crystal, space group, method, volume [Å3/atom], observed
BaPt4Mg, "F-43m, No. 216", GGA-PBEsol, 18.9, -
YSi2, "P6/mmm, No. 191", HSE, 19.0, volume 17.53 Å³/atom (diffraction)